SSe7SnW3 (#156), (0001) biaxial strain, ε∥ = -2.4%, ε⊥ = 0 by PBE+D3(BJ) => calculated band gap 0.00 eV
3C-SiC (F-43m), +1.5% biaxial strain in the (001) plane by DFT-r2SCAN (remark: without LO-TO splitting) => highest phonon wavenumber at q = 0 (without LO–TO splitting) 778 cm-1 [observed: unstrained SiC (3C (zinc blende), F-43m): highest zone-centre phonon = 797.5 cm⁻¹ (292 K, FTIR reflectance)]